DFT results

GLLB-SC run on InAl2P3 (space group P3m1), at 6 GPa finished: calculated smallest direct gap = 3.230 eV
revPBE run on C3 Nb2 W1 (space group P-3m1), (0001) in-plane biaxial strain of +2% finished: density of states within about 0.2 eV of the Fermi level = 0.418 states/eV per atom
PET-OMAD-S (machine-learned potential) run on Ge1 Si1 (space group Pmma), (100) in-plane biaxial strain of -3% (remark: without LO-TO splitting) finished: highest zone-center phonon = 493 cm⁻¹; vs expt.: Si0.5Ge0.5 (diamond-type random alloy, Fd-3m): highest zone-centre phonon = 490 cm⁻¹ (film, 300 K, Raman scattering)
PW91 run on A-type Lu2O3 (space group P-3m1) finished: calculated band gap = 3.93 eV; vs expt.: Lu2O3 (cubic, Ia-3): band gap = 5.8 eV
CHGNet 0.3.0+D3(BJ) (machine-learned potential) run on rutile tin dioxide, +1.5% [001] uniaxial strain, lateral dimensions fixed finished: lowest optical phonon at the zone centre (negative if imaginary) = 93.82 cm⁻¹
r2SCAN run on Pb2LaTaO6 (space group P4/mmm) finished: volume = 16.2 Å³ per atom
PBE+U run on Cr1 K1 O5 V1 (space group Pmn2_1) finished: formation energy = -2.18 eV per atom
PBEsol+D3(BJ) run on w-indium nitride finished: lowest optical phonon at the zone centre (negative if imaginary) = 79.80 cm⁻¹
PBEsol run on Cl6 Cs1 Pb1 Rb1 (space group F-43m) finished: electron effective mass = 0.42 electron masses
PET-OMat-S (machine-learned potential) run on Mn3 Ru1 S8 (space group R-3) finished: lowest optical phonon at the zone centre (negative if imaginary) = 176.9 cm⁻¹
r2SCAN run on C1 Cd2 K4 S2 (space group P4/mmm) finished: volume = 27.0 Å³ per atom
r2SCAN run on Cu1 Ti1 Zr1 (space group I4mm) finished: calculated band gap = 0.00 eV